Simulation summary

In2Pu6C (Fm-3m) was studied in r2SCAN meta-GGA, where its energy of formation equals -0.4 eV per atom. Within PBEsol+U, on the structure from r2SCAN+U, of the electrons alone, at long wavelengths, Fe3P4O14 (P21/c) is found to have a birefringence of 0.087 and a refractive index of 1.992. CuPt-ordered Ga2AsP (R3m) was studied in AMSET without the carriers' screening of phonons (r2SCAN's bands fitted to HSE06's, with spin-orbit coupling), where its mobility of holes at 600 K by AMSET equals 110 cm²/(V s), its peak power factor with holes at 600 K by AMSET equals 31.8 μW/(cm K²), its Seebeck coefficient with 10¹⁹ holes per cm³ at 600 K by AMSET equals 339 μV/K, its peak figure of merit with holes at 600 K for an assumed lattice equals 0.81, its mobility of holes at 600 K by AMSET along the second-best axis equals 141 cm²/(V s) and its rate at which polar phonons scatter holes in the pure crystal at 600 K equals 32.4 per ps. Within r2SCAN+U, zinc ferrite (ZnFe2O4) (Imma) is found to have an energy of formation of -1.7 eV per atom. In experiments on ZnFe2O4 (franklinite, Fd-3m), the formation enthalpy is -1188.1 kJ/mol (298.15 K). YZr3N4 (Cmmm) was studied in r2SCAN meta-GGA, where its net moment equals 0.0 μB per atom. Within r2SCAN+U, Mo2Ba3O7 (I4/mmm) is found to have a volume of 15 Å³ per atom. baddeleyite-type tantalum oxynitride was studied in r2SCAN+rVV10, where its density equals 11.02 g/cm³, its energy above competing phases equals -81 meV/atom and its cohesive energy equals 7.57 eV/atom. Within r2SCAN meta-GGA, Os2Zr4N (Fd-3m) is found to have a density of 10.61 g/cm³, an energy above competing phases of 32 meV/atom, a cohesive energy of 7.17 eV/atom and a states at Fermi level of 0.33 per eV per atom. Within r2SCAN meta-GGA, 3R-MoS2 (R3m) is found to have a theoretical Kane energy of the transition across the least direct gap of 2.74 eV. Within Boltzmann equation in r2SCAN, with Pd's mass set to 58.7, Sn2Pd2NbSc (R3m) (temperature: 300, mass of: Pd, mass: 58.7) is found to have a mean lattice thermal conductivity at 300 K by the Boltzmann equation in r2SCAN, with one element's mass changed of 12.56 W/(m K), a lattice thermal conductivity in its best direction at 300 K by the Boltzmann equation in r2SCAN, with one element's mass changed of 13.23 W/(m K), a lattice thermal conductivity in its worst direction at 300 K by the Boltzmann equation in r2SCAN, with one element's mass changed of 11.22 W/(m K), a ratio of the best direction's lattice thermal conductivity to the worst's at 300 K by the Boltzmann equation in r2SCAN, with one element's mass changed of 1.18, a mean lattice thermal conductivity with one isotope of each element at 300 K by the Boltzmann equation in r2SCAN, with one element's mass changed of 12.85 W/(m K) and a mean width of the phonons, as a share of their frequency, at 300 K by the Boltzmann equation in r2SCAN, with one element's mass changed of 0.67 %. The (110) surface plane of copper tantalum telluride (Cu3TaTe4) (P-43m) was studied in r2SCAN meta-GGA, where its surface energy equals 0.5 J/m². Zr6NiBi2 (P-62m) was studied in the Boltzmann equation for a metal (r2SCAN, scaled by Ziman's formula, with PBEsol's spin-orbit correction), where its phonon-limited resistivity at 77 K by Ziman's formula in r2SCAN, with any correction for spin-orbit coupling equals 10.64 μΩ cm. MoV6 (R-3) was studied in r2SCAN meta-GGA, where its net moment equals 0.0 μB per atom. The (111) surface of BaRh2 (Fd-3m) was studied in r2SCAN meta-GGA, where its work function equals 2.0 eV. Y3PtO (Cmcm) was studied in HSE06 hybrid DFT, where its theoretical band gap equals 0.0 eV. HgMg3Te4 (I-42m) (temperature: 300) was studied in r2SCAN meta-GGA, where its lattice thermal conductivity along c at 300 K by the Boltzmann equation in r2SCAN equals 2.01 W/(m K). The (131) surface plane of Mg4BaSi2 (Cmmm) was studied in r2SCAN meta-GGA, where its work function equals 3.7 eV. UHf4N6 (Cmcm) was studied in r2SCAN meta-GGA, where its density equals 12.58 g/cm³, its energy above competing phases equals 13 meV/atom, its cohesive energy equals 7.30 eV/atom and its states at Fermi level equals 0.25 per eV per atom. Within HSE06 hybrid DFT, vanadium pentoxide (V2O5) (P4/n) is found to have a theoretical least direct gap of 2.56 eV. In experiments on V2O5 (Pmmn), the smallest direct gap is 2.3 eV (powder, diffuse reflectance). The (20-1) surface plane of Sn2Be2AsP3 (C2) was studied in r2SCAN+rVV10 (remark: may be polar), where its surface energy equals 1.1 J/m². Within r2SCAN meta-GGA, Zn2Au3Ba (P6/mmm) is found to have a net moment of 0.0 μB per atom. Be4Te3S (P-4m2) was studied in HSE06 hybrid DFT, where its theoretical band gap equals 2.5 eV. The (332) surface plane of AlTh4Ge (I422) was studied in r2SCAN+rVV10, where its work function equals 3.5 eV. Within r2SCAN+rVV10, BeGeSb2 (I-42d) is found to have an energy of formation of 0.0 eV per atom.